Computed values

GeSi4C5 [I-4, No. 82] (temperature: 300) was studied in Boltzmann equation in PET-MAD, on a structure that the potential relaxed and DFT didn't, where its relative weight of the Wigner coherence term in κ_lat at 300 K (BTE with an ML interatomic potential) equals 0.08 %, its relative contribution of four-phonon processes to the scattering of heat-carrying modes at 300 K, from the Boltzmann transport equation with a machine-learned potential equals 1.0 %, its Λ50 at 300 K (phonon BTE, MLIP) equals 732.1 nm, its κL along a at 300 K (MLIP, BTE) equals 175.27 W m⁻¹ K⁻¹, its MLIP-BTE κl ∥ b at 300 K equals 175.27 W m⁻¹ K⁻¹ and its lattice thermal conductivity along the c axis at 300 K (BTE, MLIP) equals 164.71 W m⁻¹ K⁻¹. Fe2CoP6 [P-1] (wavelength: 248) was studied in hybrid DFT (HSE06), where its HSE06 refractive index at 248 nm equals 3.69 and its HSE06 birefringence at 248 nm equals 0.422. GaSi2PO2N4 [P1, No. 1] (temperature: 300) was studied in DFT (r2SCAN), where its κL along the highest-κ direction at 300 K (r2SCAN, BTE) equals 50.52 W m⁻¹ K⁻¹, its r2SCAN-BTE orientationally averaged lattice thermal conductivity at 300 K in the isotopically pure limit equals 46.35 W m⁻¹ K⁻¹, its four-phonon contribution to the total scattering rate of heat-carrying phonons at 300 K (BTE, r2SCAN) equals 7.5 %, its Λ at κ_cum/κL = 0.5 (r2SCAN phonon BTE, 300 K) equals 386.5 nm, its lattice thermal conductivity κa at 300 K from r2SCAN BTE calculations equals 43.46 W m⁻¹ K⁻¹ and its κph(300 K) parallel to b from the Peierls–Boltzmann equation at the r²SCAN level equals 39.70 W m⁻¹ K⁻¹. NbSI3 [Pna21] was studied in r2SCAN+D4, where its V/N equals 40.0 Å³/atom. Within DFT (r2SCAN), BeSi2C2 [P3m1, No. 156] is found to have a density of 2.84 g cm⁻³ and a cohesive energy (E_coh) of 5.59 eV atom⁻¹. Na3AsTe3 [P213, No. 198] was studied in r2SCAN+rVV10, where its E_f equals -0.72 eV atom⁻¹. Ag8BrCl [Amm2, No. 38] was studied in r2SCAN, from the optical spectrum, where its plasma frequency ωp of the free electrons equals 4.22 eV. lithium thioindate [Pna21, No. 33] was studied in hybrid DFT (HSE06), where its calculated minimum vertical gap between the valence and conduction bands equals 3.32 eV. In experiments on LiInS2 (Pna21), the band gap is 3.72 eV (orthorhombic wurtzite-type (beta-NaFeO2 type), single crystal, 80 K, optical absorption edge). TlSe-type InGaSe2 [I4/mcm] was studied in r2SCAN+rVV10, where its E_f equals -0.58 eV atom⁻¹. intermetallic Ca2Mg2Cu6Zn9 [R-3m, No. 166] was studied in DFT (r2SCAN), where its density equals 6.25 g cm⁻³, its decomposition energy (negative if stable) equals 48 meV per atom, its cohesive energy (E_coh) equals 2.50 eV atom⁻¹ and its total DOS at the Fermi energy equals 0.36 per eV per atom. intermetallic MnPtGa [F-43m, No. 216] was studied in DFT (r2SCAN), where its modulus of rigidity (G) equals 29 GPa and its modulus of elasticity in tension equals 81 GPa. Within G0W0@r2SCAN, α-molybdenum monoboride is found to have a G0W0 electron lifetime at 2 eV of 6.2 fs, an electron λ_inel (2 eV, G₀W₀) of 2.1 nm, an electron λ_inel (5 eV, G₀W₀) of 0.9 nm, an inelastic lifetime τ of 2 eV holes in the G0W0 approximation of 10.9 fs and an inelastic scattering length of holes at 2 eV in the G0W0 approximation of 5.2 nm. SrMgPtO4 (strontium magnesium platinum oxide) [Pnma, No. 62] was studied in hybrid DFT (HSE06), where its calculated minimum vertical gap between the valence and conduction bands equals 3.36 eV. Within DFT (r2SCAN), SiB4As3 [I-42m] is found to have an E_f of 0.02 eV atom⁻¹. intermetallic Fe4Pd3Pt [P4/mmm, No. 123] was studied in DFT (r2SCAN), where its density equals 11.12 g cm⁻³, its decomposition energy (negative if stable) equals 11 meV per atom, its cohesive energy (E_coh) equals 4.75 eV atom⁻¹ and its total DOS at the Fermi energy equals 0.61 per eV per atom. Within DFT (PBEsol), MgSi7C7 [P3m1, No. 156] is found to have an E_f of -0.21 eV atom⁻¹. Dy5Se6S [C2/m, No. 12] was studied in r2SCAN+rVV10, where its current spin polarization P (majority minus minority) equals 0.00 %, its rms group velocity of electrons at the Fermi energy equals 6.03 10⁵ m/s, its smallest unscreened plasma frequency for any polarisation direction equals 0.78 eV, its ρ × λ equals 69.7 10⁻¹⁶ Ω m², its ρλ along the best axis equals 29.8 10⁻¹⁶ Ω m² and its ρ × λ (worst-case axis) equals 455.0 10⁻¹⁶ Ω m². Within DFT (r2SCAN), CsB2AsO6 [Pna21, No. 33] is found to have a total magnetic moment per atom of 0.00 μB per atom. SrHfV2O8 (strontium hafnium vanadium oxide) [P21/c, No. 14] was studied in r2SCAN+U, where its a-axis lattice thermal conductivity κ_lat at 300 K (r2SCAN+U, phonon BTE) equals 2.09 W m⁻¹ K⁻¹, its b-axis lattice thermal conductivity κl at T = 300 K from Boltzmann transport theory at the r²SCAN+U level equals 1.50 W m⁻¹ K⁻¹, its c-axis lattice thermal conductivity at 300 K from the Boltzmann transport equation with r2SCAN+U equals 2.23 W m⁻¹ K⁻¹, its r2SCAN+U Boltzmann-transport lattice thermal conductivity κl along the highest-κ direction at 300 K equals 2.40 W m⁻¹ K⁻¹, its Λ50 (r2SCAN+U phonon BTE, 300 K) equals 9.3 nm and its average κL at 300 K without isotope scattering (r2SCAN+U, phonon BTE) equals 1.94 W m⁻¹ K⁻¹. Within anisotropic Eliashberg theory in r2SCAN, VTc4Si3 (vanadium technetium silicide) [I4/mcm, No. 140] (spin-orbit: if heavy) is found to have an anisotropic Eliashberg Tc with the r2SCAN functional (incl. SOC correction, if any) of 19.2 K. Within DFT (r2SCAN), the (001) surface of Ca2BiTaO6 [P21] is found to have an IP of 4.89 eV. Within DFT (r2SCAN), Zr4RhN2 [I4/mmm] is found to have a calculated electronic band gap of 0.00 eV. Within DFT (PBEsol), the (010) face of Al3Si2 (aluminum silicide) [Pmma, No. 51] is found to have a surface formation energy of 1.10 J m⁻². The (20-1) face of AlWO4 (aluminum tungsten oxide) [C2/m, No. 12] was studied in r2SCAN+U+rVV10, where its surface formation energy equals 1.22 J m⁻².